Computed values

At the r²SCAN level, hcp cobalt metal shows a mean density of states in a window of roughly ±0.2 eV centred on E$_{F}$ of 0.788 states/eV per atom, a spin polarization near the Fermi level of -68.95 %, a Hill-averaged shear modulus G$_{H}$ of 79.46 GPa, an E$_{VRH}$ of 212.7 GPa, a c$_{11}$ of 328.2 GPa and a c$_{12}$ of 218.8 GPa. In experiments on Co (P63/mmc), the shear modulus is 79.92 GPa (hcp (A3)), the Young's modulus is 211 GPa (in tension), the C11 is 307 GPa (hexagonal, single crystal, 298 K, adiabatic) and the C12 is 165 GPa (hcp). According to MACE-MPA-0 (machine-learned potential), Fe$_{5}$Co$_{2}$ in Fmmm, No. 69 has a Hill-averaged shear modulus G$_{H}$ of 98.68 GPa, an E$_{VRH}$ of 257.2 GPa, a VRH Poisson's ratio of 0.303, a longitudinal wave speed c$_{L}$ in a polycrystal of 6.593 km s⁻¹, an aggregate shear-wave velocity V$_{S}$ of 3.504 km s⁻¹ and an elastic Debye temperature θ$_{D}$ of 513.2 K. According to r²SCAN+D3(BJ), Zn$_{3}$Cu$_{2}$O$_{4}$Cl$_{2}$ in I4/mmm, No. 139 has a mean density of states in a window of roughly ±0.4 eV centred on E$_{F}$ of 0.153 states/eV per atom. According to LDA, CaF2-type nickel disilicide has a volume per atom of 13 A^3/atom. In the lab, NiSi2 (Fm-3m) shows a volume of 13.17 Å³/atom (diffraction). According to PBEsol, cubic perovskite strontium tin oxide (pressure: 16 GPa) has a volume per atom of 12 A^3/atom. When SrSnO3 (Pnma) at ambient pressure is measured, the volume is 13.13 Å³/atom (diffraction). According to MACE-MPA-0 (machine-learned potential), half-Heusler ScPtSb in F-43m has a volume per atom of 22 A^3/atom. At the r²SCAN level, LaCu3Pt2 in P6/mmm (+1.6% uniaxial strain along [1-100]) shows a volume per atom of 17 A^3/atom. According to PET-MAD-S 1.6+D3(BJ) (machine-learned potential), SSb₂SeTe in R3m, No. 160 ((0001)-plane biaxial strain: -1.5%) has a lowest Γ-point phonon frequency excluding acoustic modes (imaginary reported as negative) of 43.96 cm^-1. At the LDA level, rock-salt SnS in Fm-3m shows a Hill-averaged shear modulus G$_{H}$ of 33.00 GPa, an E$_{VRH}$ of 84.68 GPa, a c$_{11}$ of 164.7 GPa, a c$_{12}$ of 15.18 GPa, a c$_{44}$ of 17.70 GPa and a VRH Poisson's ratio of 0.283. When SnS (Pnma) is measured, the shear modulus is 23.1 GPa (at room temperature, from the speeds of sound, on a sintered polycrystal), the Young's modulus is 39.6 GPa (ultrasonic pulse echo) and the Poisson's ratio is 0.37 (ultrasonic pulse echo). According to SevenNet-l3i5 (machine-learned potential), Ti₂BiScO₆ in R3, No. 146 has a Hill-averaged shear modulus G$_{H}$ of 37.63 GPa, an E$_{VRH}$ of 103.8 GPa, a c$_{11}$ of 225.4 GPa, a c$_{12}$ of 133.8 GPa, a c$_{13}$ of 111.4 GPa and a c$_{33}$ of 159.0 GPa. At the PBEsol level, Li$_{6}$AsO$_{5}$Cl in F-43m, No. 216 shows a length of lattice vector a of 8.390 Å, a theoretical density of 2.610 g/cm3, a mean nearest-neighbor separation of 1.928 Å, a shortest bond length from Li to its first coordination sphere of 1.933 Å and a largest Li–ligand distance in the first coordination shell of 1.958 Å. At the PBEsol level, GaBAsSb in Pmm2 shows a theoretical density of 5.671 g/cm3, a mean nearest-neighbor separation of 2.279 Å, a length of lattice vector a of 3.779 Å, a cell parameter along the b axis of 3.841 Å, a unit-cell edge length c of 5.592 Å and a mean B-site bond distance (CN = 4) of 2.251 Å.